Calculated properties

trigonal holmium oxysulfide (P$\bar{3}$m1, no. 164) was studied in PBE, where its magnetic moment equals 1.60 μB/atom. cubic LaHo$_{3}$N$_{4}$ (Pm$\bar{3}$m, no. 221) was studied in r2SCAN, where its magnetic moment equals 1.50 μB/atom. Within SCAN, rhombohedral BaFe$_{2}$TiO$_{6}$ (R3, no. 146) is found to have a magnetic moment of 0.00 μB/atom. Within LDA+U, rhombohedral cobalt(III) fluoride (R$\bar{3}$c, no. 167) (sheared by +5.4% between the [11$\bar{2}$0] and [0001] axes) is found to have a magnetic moment of 1.00 μB/atom. Within PBEsol, V2Si3C5 (P3m1) (on the lattice of W2Si3C5) is found to have a magnetic moment of 0.05 μB/atom. Within r²SCAN+rVV10, CrMnBi2 (P-3m1) is found to have a magnetic moment of 1.81 μB/atom. FePt3 (P4/mmm) (at 6 GPa) was studied in PBEsol, where its magnetic moment equals 0.00 μB/atom. When Fe0.25Pt0.75 (alloy, Fm-3m) at ambient pressure is measured, the saturation moment per atom is 0.94 μB (4.2 K, magnetization). Within PBE, tetragonal Ba$_{2}$RuTaO$_{6}$ (P4/mmm, no. 123) is found to have a magnetic moment of 0.11 μB/atom.